Calculated properties

Q: What does PET-OMat-S (machine-learned potential) give for Hf4C2SbP (P-6m2, no. 187) (remark: without LO-TO splitting)?
A: The maximum zone-center phonon frequency (no LO-TO splitting) is 529 cm^-1.

Q: What does HSE06 give for Mg2VTaN4 (P2/m, no. 10)?
A: The net magnetic moment μ is 0.2 μ_B/atom.

Task: estimate the PET-OMAD-S (machine-learned potential) result for SrMgIn2Zn2 (P-3m1).
Answer: V/N 23 Å³/atom

Q: What does r²SCAN+SOC give for KHS (potassium hydrosulfide) (R3m, no. 160)?
A: The calculated electronic band gap is 3.8 eV.

Q: What does r²SCAN+rVV10 give for Y2Co3Al (R-3m, no. 166)?
A: The DOS within ~0.4 eV of EF is 1.023 states/eV per atom.

In experiments on TaRh3 (Pm-3m), the volume is 14.38 Å³/atom (diffraction).
Q: What does r²SCAN+SOC give for TaRh3 (R-3m, no. 166)?
A: The V/N is 14 Å³/atom.

Q: What does LDA give for Y2InAl (Amm2) (on the lattice of Y2InSn) (remark: doubtful)?
A: The mean carrier speed at the Fermi energy is 2.682 10⁵ m/s.

Q: What does BLYP give for ScInAl2N4 (P-4m2, no. 115)?
A: The V/N is 13 Å³/atom.

Task: estimate the PBEsol result for CaAgN (P42/mmc, no. 131).
Answer: VRH shear modulus G 42.39 GPa, Hill Young's modulus EH 109.4 GPa, elastic constant C11 239.0 GPa, elastic constant C12 59.01 GPa and elastic constant C13 37.03 GPa

Task: estimate the PBEsol result for Ca2Ag5AuGa4 (Immm).
Answer: formation enthalpy -0.3 eV atom⁻¹

Q: What does PBEsol give for CdMgSSe (P-4m2)?
A: The calculated electronic band gap is 1.6 eV.

Q: What does PET-OMat-S (machine-learned potential) give for In3AlP3Sb (Pmm2, no. 25)?
A: The minimum optical phonon frequency ω_min at the Γ point (imaginary modes negative) is 59.56 cm^-1.

Q: What does LDA give for MgScCu4 (F-43m, no. 216)?
A: The DOS within ~0.2 eV of EF is 0.524 states/eV per atom.

Q: What does PBEsol give for CaZrPbO5 (P-1, no. 2)?
A: The static εr is 35.

Q: What does HSE06 give for GaScIn2N4 (Cm, no. 8) (biaxially strained by +2% in the (100) plane, cell otherwise fixed) (remark: without LO-TO splitting)?
A: The maximum zone-center phonon frequency (no LO-TO splitting) is 604 cm^-1.

Q: What does PET-OMat-S (machine-learned potential) give for LiRhTe2 (P-3m1, no. 164)?
A: The V/N is 22 Å³/atom.

Q: What does r2SCAN give for ordered Sc0.5In0.5N (Pmmn, no. 59) (-2% [001] uniaxial strain)?
A: The V/N is 12 Å³/atom.

Task: estimate the r²SCAN+D3(BJ) result for SrCu4P2 (R-3m, no. 166).
Answer: DOS within ~0.2 eV of EF 0.210 states/eV per atom

Q: What does PBEsol give for Ba2AuP (R3m, no. 160)?
A: The formation enthalpy is -0.8 eV atom⁻¹.

Task: estimate the PBEsol result for Al5PAs2Sb2 (Imm2, no. 44).
Answer: minimum optical phonon frequency ω_min at the Γ point (imaginary modes negative) 57.32 cm^-1

Task: estimate the r²SCAN+D3(BJ) result for ZrVI6 (P-31m, no. 162) (remark: not the ground state; without LO-TO splitting).
Answer: maximum zone-center phonon frequency (no LO-TO splitting) 214 cm^-1

Task: estimate the MACE-MPA-0+D3(BJ) (machine-learned potential) result for CsCdGaCl6 (P312, no. 149).
Answer: formation enthalpy -1.5 eV atom⁻¹

Q: What does PBEsol give for CaSc2AlO (P4/mmm, no. 123)?
A: The electrical resistivity at 300 K is 28 μΩ-cm.

Task: estimate the r²SCAN+rVV10 result for CoNiCuAl3 (P3m1, no. 156) (+1.6% biaxial strain parallel to (11-20)).
Answer: V/N 12 Å³/atom